Calculations on orthorhombic Cu4CdCaO6 (Pmm2) with SCAN (remark: doubtful: it includes the strain energy of another functional's geometry) yield an energy of mixing from CaCu2O3 and CdCu2O3 in the Pmmn structure of 1.422 meV/atom.

With MS0, we obtain for orthorhombic PdPt5 (Cmmm) (under +3% shear between [001] and [100]) a density of states within about 0.2 eV of the Fermi level of 1.611 states/eV per atom, an energy relative to the unstrained cell of 2.907 meV/atom and a shear stress of 2.253 GPa.

With DFT (r2SCAN), we obtain for LiSnAs (R-3m) a lowest optical phonon at the zone centre (negative if imaginary) of 57.81 cm⁻¹.

Calculations on rhombohedral Pb3Ge4S3Se4 (R3m) with BLYP yield a formation energy of -0.45 eV/atom.

With r²SCAN+D3(BJ), we obtain for triclinic Ga3In3Se2STe3 (P1) a volume of 28.9 Å³/atom.

With hybrid DFT (HSE06), we obtain for tetragonal ordered Mg0.4Cd0.6Se (I-4m2) a calculated band gap of 2.25 eV.

Calculations on cubic YK2O6Br (Fm-3m) with DD-r²SCANH+SOC yield a calculated band gap of 3.81 eV.

With HSE06+D3(BJ), we obtain for CoAsO4 (C2/m) a calculated band gap of 4.28 eV.

With hybrid DFT (HSE06), we obtain for rhombohedral Hg3MgS2Se2 (R3m) a mean electron effective mass of 0.06 m_e.

With TM, we obtain for rhombohedral ordered Mg0.8Cd0.2S (R3m) (constrained to the Mg4CdSe5 lattice) a calculated smallest direct gap of 2.053 eV.

With DFT (r2SCAN), we obtain for monoclinic ordered Sn0.4Si0.6 (Cm) a volume of 25.3 Å³/atom.

Calculations on trigonal TaBrCl (P3m1) with DFT (LDA) yield a bulk modulus of 54 GPa.

With DFT-PBEsol, we obtain for Li2MgSnSe4 (P2/m) (remark: without LO-TO splitting) a highest zone-center phonon frequency of 302 cm-1.

With hybrid DFT (HSE06), we obtain for trigonal AlAuS2 (P3m1) a formation energy of -0.66 eV/atom.

With hybrid DFT (HSE06), we obtain for Ag2CdGeS2Se2 (C2) a calculated band gap of 1.26 eV.

With DFT (r2SCAN), we obtain for rhombohedral GaZr2C (R-3m) a volume of 16.9 Å³/atom.

Calculations on monoclinic HfSnS2Se2 (C2) with DFT-PBEsol (remark: doubtful) yield a hole mass (harmonic mean over directions) of 1.185 m_e.

Calculations on tetragonal HgLi2Br4 (I-42m) (at a pressure of 0.5 GPa) with DFT (r2SCAN) yield a volume of 28.2 Å³/atom.

With DFT-PBEsol, we obtain for rhombohedral BiRbSTe (R3m) (constrained to the CsBiSTe lattice) a mean distance to the nearest neighbour of 3.071 Å and a mean distance from the Rb site to its 6 nearest neighbours of 3.573 Å.

Calculations on triclinic PdS2Cl6 (P-1) (at a pressure of 2 GPa) with EV93 yield a calculated smallest direct gap of 1.628 eV.

With PET-MAD-S 1.6 (machine-learned potential), we obtain for rhombohedral Al4PAs2Sb (R3m) a bulk modulus of 65 GPa.

With OFR2, we obtain for monoclinic OsCs2O2F4 (C2/m) (under uniaxial strain of +1.2% in the [001] direction) a volume of 18.2 Å³/atom.

With HLE17, we obtain for hexagonal AlCr2B (P6_3/mmc) (+1.6% strain along [11-20], no Poisson relaxation) a density of states within about 0.2 eV of the Fermi level of 0.867 states/eV per atom.

With DFT (r2SCAN), we obtain for thortveitite-type In2Ge2O7 (C2/m) (biaxially strained by +0.5% in the (001) plane) an energy relative to the unstrained cell of 0.390 meV/atom and a mean in-plane stress, positive in tension of 0.969 GPa.

Calculations on orthorhombic Zr4Si3GeTe2Se2 (Fmm2) with MACE-MPA-0 (machine-learned potential) (remark: doubtful: it relaxed to a cell whose proportions differ from the given one's by over 8%) yield a formation energy of -0.94 eV/atom.

Calculations on cubic Cu2C (Fm-3m) with PBEsol+SOC yield a formation energy of 0.87 eV/atom.

Calculations on tetragonal BaTe3 (P-42_1m) with PBEsol+D3 (remark: doubtful: the result may owe much to the strain of another method's geometry) yield a calculated band gap of 0.69 eV.

Calculations on rhombohedral AlIn3P3As (R3m) with DFT-PBEsol (remark: without LO-TO splitting) yield a highest zone-center phonon frequency of 389 cm-1.

With AM05, we obtain for tetragonal Zr2SrCa2O7 (I4/mmm) a mean electron effective mass of 0.52 m_e.

With G0W0+BSE, we obtain for rhombohedral NaS (R3m) a binding energy of the lowest direct exciton of 0.789 eV, an energy of the lowest bright exciton of 2.803 eV and a refractive index at 589 nm with excitons of 1.967.

Calculations on tetragonal Cu2SiO4 (I-42d) (biaxially strained by +0.8% in the (001) plane) with WC yield a density of states within about 0.4 eV of the Fermi level of 0.902 states/eV per atom, a spin polarisation near the Fermi level of -16.46 % and a largest spin moment on one atom of 0.227 μB.

Calculations on tetragonal Ni2LaP2 (I4/mmm) (biaxially strained by -1% in the (001) plane) with hybrid DFT (HSE06) yield a calculated band gap of 0.00 eV. When unstrained Ni2LaP2 (I4/mmm) is measured, the band gap is 0 eV (metallic, no gap).